Q: What does DFT (r2SCAN) give for GaP?
A: The modulus of rigidity (G) is 57.9 GPa, the modulus of elasticity in tension is 142 GPa, the ν is 0.23, the calculated density is 4.13 g cm⁻³, the bulk modulus of elasticity is 87.8 GPa and the universal anisotropic index is 0.42.
When it is measured, the shear modulus is 55.3 GPa (isotropic average of measured elastic constants), the Young's modulus is 142 GPa, the Poisson's ratio is 0.31 (single crystal), the density is 4.13 g/cm³ (zincblende, 300 K) and the bulk modulus is 88.7 GPa.

Task: estimate the r²SCAN+U result for Mn2CdPbF8 (Cmmm).
Answer: electron effective mass mn* (density of states) 0.78 m0, NC (300 K) 1.7e+19 per cm³, energy offset of the next same-spin conduction band 1.42 eV, hole effective mass mh* 5.9 m0, mdh* 11 m0 and 300 K effective density of valence-band states NV 8.9e+20 per cm³

Task: estimate the r²SCAN+U result for PuNa2Br2Cl4 (C2/m).
Answer: V/N 30 A^3/atom

Q: What does hybrid DFT (HSE06) give for Ag2CuMnO4 (P2/m)?
A: The calculated VBM–CBM gap is 1.7 eV.

Task: estimate the r²SCAN+rVV10 result for NbAuF10 (P-1).
Answer: enthalpy of formation -2.2 eV per atom

Task: estimate the DFT (r2SCAN) result for NiSbAs (P2/m).
Answer: nickel 3d density of states at the Fermi energy per eV per nickel atom 0.41, antimony 5s density of states at the Fermi energy per eV per antimony atom 0.055, antimony 5p density of states at the Fermi energy per eV per antimony atom 0.32, arsenic 4s density of states at the Fermi energy per eV per arsenic atom 0.058 and arsenic 4p density of states at the Fermi energy per eV per arsenic atom 0.27

Q: What does DFT (r2SCAN) give for TaLaCa2N4 (Pmn2_1)?
A: The average Bader charge of Ca is 1.47 e, the average Bader charge of La is 1.87 e, the average Bader charge of Ta is 2.38 e and the average Bader charge of N is -1.80 e.

Q: What does DFT (r2SCAN) give for GaZn (Cmcm)?
A: The elastic modulus c44 is 13.8 GPa, the elastic modulus c55 is 47.3 GPa and the elastic modulus c66 is 29.9 GPa.